Computed values

compound & space group & case & theory & remark & result & expt. \\
\hline
Sn3Ge3Si6N16 & P1 & - & r²SCAN & - & lattice constant a 5.976 Å; lattice constant b 8.133 Å; lattice constant c 8.145 Å; density 4.669 g/cm³; mean distance to the nearest neighbour 1.768 Å; shortest distance from Ge to its first shell of neighbours 1.809 Å & - \\
aluminum tantalate & Cm & ordering with Cm symmetry, 50% of pairs unlike & r²SCAN & - & density 5.935 g/cm³; mean distance to the nearest neighbour 1.819 Å & AlTaO4 (alumotantite, Pbcn): density 7.47 g/cm³ \\
hafnium(IV) nitride & I-43d & - & GGA-PBEsol & - & shear modulus (Hill average) 22.77 GPa; Young's modulus (Hill average) 64.69 GPa; elastic constant C11 145.3 GPa; elastic constant C12 131.2 GPa; elastic constant C44 47.23 GPa & - \\
MoSeTe & P-6m2 & - & HSE & - & computed smallest direct gap 1.531 eV & - \\
ScB5N6 & Amm2 & same cell size and shape as AlB5N6 & revPBE & doubtful & hole mass (harmonic mean over directions) 1.162 m_e & - \\
Sn7Si5 & P3m1 & -3% biaxial strain in the (0001) plane & GGA-PBEsol & - & volume 27.2 Å³ per atom & - \\
TiZrO4 & R-3m & pressure: 5 GPa & DFT-LDA & - & hole mass (harmonic mean over directions) 0.731 m_e & - \\
GeSi3O8 & Immm & +3% (010) biaxial strain, out-of-plane dimension fixed & GGA-PBEsol & - & mean distance to the nearest neighbour 1.812 Å; shortest distance from Si to its first shell of neighbours 1.784 Å; longest distance from Si to its first shell of neighbours 1.940 Å & - \\
Sn2GeSiO8 & Imm2 & -3.6% (001) biaxial strain & r²SCAN & - & computed smallest direct gap 2.307 eV & - \\
HfSeO & - & sheet & MACE-MPA-0 (machine-learned potential) & - & mean in-plane Young's modulus of the sheet 89.17 N/m & - \\
gallium(II) sulfide & - & ultrathin sheet, ε_biax = +2.4% in plane & RPBE & without LO-TO splitting & top optical phonon 332 cm⁻¹ & - \\
PdTa2S4Se2 & - & ultrathin sheet, ε_biax = +2% in plane & GGA-PBEsol & - & work function 5.56 eV & - \\
Rb4CoO3 & P-1 & - & PBE+U & - & energy of formation -1.34 eV per atom & - \\
ZnHgS2 & P3m1 & - & GGA-PBEsol & - & energy of formation -0.46 eV per atom & - \\
NbWV2O8 & P2/m & +2% uniaxial deformation along [100] & revPBE & - & net moment 0.34 μB per atom & - \\
SnSi4C5 & R3m & +3% (0001) biaxial strain & GGA-PBEsol & - & hole mass (harmonic mean over directions) 0.627 m_e; energy relative to the unstrained cell 30.01 meV/atom; mean in-plane stress, positive in tension 13.37 GPa & - \\
In3AlN4 & P3m1 & - & GGA-PBEsol & doubtful: the gap is so narrow that the bands may be inverted & hole mass (harmonic mean over directions) 0.119 m_e & - \\
In2Al3P5 & Imm2 & -1% (100) biaxial strain & GGA-PBEsol & doubtful & static permittivity 11.6 & - \\
delta-molybdenum mononitride & P63mc & applied [0001]–[1-100] shear of +2.25% & GGA-PBEsol & - & computed band gap 0.00 eV & unstrained MoN (P63mc): band gap 0 eV (a metal, no gap) \\
InAl2B3N6 & P-6m2 & - & rVV10 & - & volume 13.6 Å³ per atom & - \\
TaRu2Al & P4/mmm & +2.25% shear strain between [100] and [001] & PET-OMAD-S (machine-learned potential) & - & energy relative to the unstrained cell 2.620 meV/atom; shear stress 2.590 GPa & - \\
LiPb2ReO6 & Fm-3m & - & MACE-MPA-0 (machine-learned potential) & - & lowest optical phonon at the zone centre (negative if imaginary) -164.4 cm⁻¹ & - \\
manganese(II) sulfide & P63/mmc & -2.4% [11-20] uniaxial strain, lateral dimensions fixed & SCAN & - & largest spin moment on one atom 4.188 μB & unstrained MnS (α, Fm-3m): ordered moment 5 μB (for Mn, low temperature, neutron diffraction) \\
TiNb3Al2C2 & P-3m1 & -1% (0001) biaxial strain & GGA-PBE & - & volume 14.3 Å³ per atom & - \\
AlBP2 & Pmn21 & - & PBE+D3 & - & volume 15.6 Å³ per atom & - \\
rock salt zirconium nitride & - & +2% uniaxial deformation along [111] & PET-OMat-S (machine-learned potential) & without LO-TO splitting & top optical phonon 458 cm⁻¹ & - \\
PtCu2Al & Cmmm & same cell size and shape as NiCu2Al & GGA-PBE & - & mean distance to the nearest neighbour 2.541 Å; mean distance from the Pt site to its 12 nearest neighbours 2.592 Å & - \\
InSbAl2N4 & Pm & - & PET-MAD-S 1.6 (machine-learned potential) & - & lowest optical phonon at the zone centre (negative if imaginary) 99.34 cm⁻¹ & - \\
Sn2SSe3 & P-3m1 & - & PBE+D3(BJ) & - & density 5.944 g/cm³; mean distance to the nearest neighbour 2.764 Å; lattice constant a 3.785 Å; lattice constant c 22.81 Å; mean distance from the Sn site to its 6 nearest neighbours 2.780 Å & - \\
Sr2WO5 & Pnma & - & GGA-PBEsol & - & volume 13.5 Å³ per atom & - \\
AlB7N6P2 & Pm & - & GFN1-xTB (tight binding) & - & density of states within about 0.4 eV of the Fermi level 0.165 states/eV per atom & - \\
copper & Fm-3m & +2% (001) biaxial strain & GFN1-xTB (tight binding) & - & energy relative to the unstrained cell 2.005 meV/atom; mean in-plane stress, positive in tension 1.041 GPa & - \\